Calculated properties

DFT (r2SCAN) predicts that YB2C2 [P4/mbm] has an atomic volume of 10.2 Å³/atom.
MACE-MPA-0 (machine-learned potential) predicts that Ag2PbSiSe2Te2 [C2] has an atomic volume of 28.7 Å³/atom.
SCAN+rVV10 gives Bi2In2Sb2Te9 [C2/m] an atomic volume of 32.7 Å³/atom.
SevenNet-l3i5 (machine-learned potential) gives Ce2Co2SiGeH2 [P4mm] an atomic volume of 14.7 Å³/atom.
DFT (PBEsol) predicts that AuCu2GeTe4 [I-42m] has an atomic volume of 26.8 Å³/atom.
hybrid DFT (HSE06) gives HgCd3Se2Te2 [R3m] (-3% biaxial strain in the (10-10) plane) an atomic volume of 31.2 Å³/atom.
r2SCAN+rVV10 predicts that Ir2CoPdSi2 [P3m1] (ε_biax = -1% in the (0001) plane) has an atomic volume of 13.0 Å³/atom.
HSE12s gives V2CTe [P63/mmc] an atomic volume of 13.5 Å³/atom.
In experiments on Fe3S4 (R-3m), the volume is 17.13 Å³/atom (diffraction). PET-OMat-S (machine-learned potential) gives Fe3S4 [C2/m] an atomic volume of 13.5 Å³/atom.
DFT (PBEsol) predicts that CrV2WN4 [P-6m2] (uniaxially strained by -1.5% along [0001]) has an atomic volume of 8.6 Å³/atom.
In the lab, ZnSb2O6 (P42/mnm) shows a volume of 11.19 Å³/atom (diffraction). hybrid DFT (HSE06) predicts that ZnSb2O6 [C2/m] has an atomic volume of 12.3 Å³/atom.
DFT (PBEsol) predicts that AlAsSSe3 [P1] has an atomic volume of 25.3 Å³/atom.
DFT (PBEsol) gives InAl3P4 [I4/mmm] an atomic volume of 17.2 Å³/atom.
SevenNet-0 (machine-learned potential) gives YRu2GeSi [I4mm] an atomic volume of 17.5 Å³/atom.
DFT (r2SCAN) gives SnMg7S6Se2 [P3m1] an atomic volume of 24.6 Å³/atom.
DFT (PBEsol) gives VWCN [P3m1] (uniaxially strained by +0.8% along [1-100]) an atomic volume of 9.5 Å³/atom.